Computed values

Task: estimate the HSEsol result for BeCaC (#129).
Answer: theoretical density 2.39 g/cc and energy above the convex hull of competing phases 148 meV per atom

Task: estimate the r2SCAN result for NiP (Cmc21) (slab: large).
Answer: E_ads(H) from r2SCAN -0.21 eV and E_ads(H) − E_ads(S) (r2SCAN) 0.31 eV

Task: estimate the r2SCAN result for AgLu7Ge4O20 (#2).
Answer: heat of formation -2.81 eV/atom

Task: estimate the r²SCAN+rVV10 result for the (011) surface of RbHTe2O6F2 (P1).
Answer: surface energy γ 0.25 J/m²

Q: What does r2SCAN give for SrLaNiSn (Pnma)?
A: The bulk modulus B0 is 40 GPa.

Q: What does r2SCAN give for ZnRh2MnSb (#156)?
A: The elastic shear modulus is 52 GPa and the modulus of elasticity in tension is 138 GPa.

Task: estimate the r²SCAN+rVV10 result for Y5Ge2Sb2 (Cmce) (remark: the magnetic order is undecided).
Answer: net magnetization 0.00 μB per atom

Task: estimate the derived from a search for surface states (r²SCAN) result for CdCa3O4 (#65) (remark: may differ on a face or cut of like energy).
Answer: surface-to-bulk band gap ratio (semilocal DFT) 81 %

Task: estimate the HSE06 result for WO2Cl2 (#9).
Answer: theoretical smallest valence-to-conduction band separation at the same k-point 3.25 eV and theoretical Eg^SOC 3.18 eV
When it is measured, the band gap is 2.8 eV (UV-vis diffuse reflectance).

Q: What does r2SCAN give for LaSb3O6(PO4)2 (R-3m)?
A: The electronic contribution to the dielectric constant from r2SCAN is 3.06.

Q: What does r2SCAN give for MnLi14N5 (#63)?
A: The heat of formation is -0.45 eV/atom.

Task: estimate the r2SCAN result for a (011) slab of Ta4Zn3O13 (#2).
Answer: surface energy γ 0.78 J/m²

Q: What does r2SCAN give for the (100) surface of RhNbO4 (I41md)?
A: The r2SCAN molecular adsorption energy of H2 is -0.87 eV.

Q: What does r2SCAN give for ReAgO3 (#216)?
A: The largest local moment is 0.71 μ_B, the magnetization is 0.26 T, the magnitude of the spin polarisation P at the Fermi energy is 96 % and the magnetic energy difference ΔE = E_other − EFM (lowest-energy other order) is 34 meV per magnetic atom.

Q: What does r2SCAN give for TaHfB4 (#63)?
A: The theoretical density is 11.78 g/cc, the energy above the convex hull of competing phases is 21 meV per atom, the atomisation energy per atom is 7.40 eV/atom and the DOS(EF) is 0.21 per eV per atom.

Q: What does r²SCAN+rVV10 give for MgOHF (#164)?
A: The theoretical density is 2.73 g/cc, the energy above the convex hull of competing phases is 73 meV per atom and the atomisation energy per atom is 4.55 eV/atom.
As measured, MgOHF (phase not stated) has a density of 2.743 g/cm³ (X-ray density, X-ray cell volume).